First-principles data

## Ba2YInTe5 [Cmc21, #36], at the r2SCAN+rVV10 geometry
hybrid DFT (HSE06) results
theoretical band gap: 1.40 eV
measured: band gap 1.36 eV (powder, diffuse reflectance)

## Na2O [Fm-3m]
MS2 results
lattice parameter along the a axis: 5.491 angstrom
measured: a = 5.561 Å (antifluorite)

## CsCl-type LaAg
MS2 results
elastic constant C33: 66.6 GPa
elastic constant C44: 24.2 GPa
elastic constant C66: 24.2 GPa
measured: C44 20.9 GPa (270 K, elastic constant measurement)

## YCrO4 [I41/amd, #141]
PBE0 results
remark: in its own antiferromagnetic order
total magnetic moment per atom: 0.00 μB per atom

## ZnAl2O4 spinel [Fd-3m]
DFT-PBEsol results
remark: the highest of several
νLO(Γ): 804 cm^-1

## rutile MnF2 [P42/mnm, #136]
BLYP results
remark: without LO-TO splitting
top zone-centre optical mode: 427 cm^-1
measured: highest zone-centre phonon 476 cm⁻¹ (polarized Raman scattering at room temperature)

## NaCeP2Se6 [P21/c, #14]
HSE06+D3 results
volume per atom: 24.1 Å³ per atom
measured: volume 25.52 Å³/atom (293 K, diffraction)

## CaSi2B2O8 [Pnma, #62]
DFT (r2SCAN) results
volume per atom: 10.5 Å³ per atom
measured: volume 10.46 Å³/atom (diffraction)